DFT results

crystal; space group; system; functional; average volume per atom [Å3/atom]; measured
tetragonal RuNi3Si2; P4mm; -; mBEEF; 11.4; -
rhombohedral ZnCN2; R-3m; -; SCAN+rVV10; 10.4; ZnCN2 (I-42d): volume = 13.16 Å³/atom (293 K, diffraction)
tetragonal ScBi2O4Br; P4/mmm; -; DFT-LDA; 15.8; -
monoclinic YO2; C2/m; -; r2SCAN meta-GGA; 12.9; YO2 (P21/c): volume = 17.16 Å³/atom (diffraction)
LuAgS2; C2; -; PET-OMat-S+D3(BJ) (machine-learned potential); 20.6; -
hexagonal NaAcSbH; P-6m2; -1% uniaxial strain along [0001]; SevenNet-l3i5+D3(BJ) (machine-learned potential); 22.4; -
orthorhombic Cs2Rb2AuIBr2; Cmmm; -; DFT (PBEsol); 45.6; -
monoclinic LuScIn4S8; C2/m; -3% biaxial strain in the (010) plane; HISS; 23.0; -
tetragonal ordered W0.625Mo0.375; P-4m2; -; r2SCAN+SOC; 16.1; -
CsCl-type RuSi; Pm-3m; -; DFT (PBEsol); 12.3; -
orthorhombic W2PtNi; Pmm2; -; r2SCAN+rVV10; 14.2; -
monoclinic YSc3O8; Cm; -; r2SCAN meta-GGA; 11.1; -
orthorhombic ordered Sn0.4Si0.6; Imm2; at 6 GPa; DFT (PBEsol); 23.4; -
orthorhombic MgZn2S3; Cmc21; -; r2SCAN meta-GGA; 20.6; -
MgPt2In; I4/mmm; -; HISS+SOC; 16.2; -
rhombohedral Sr3Sc4O9; R3; -; r2SCAN meta-GGA; 13.7; -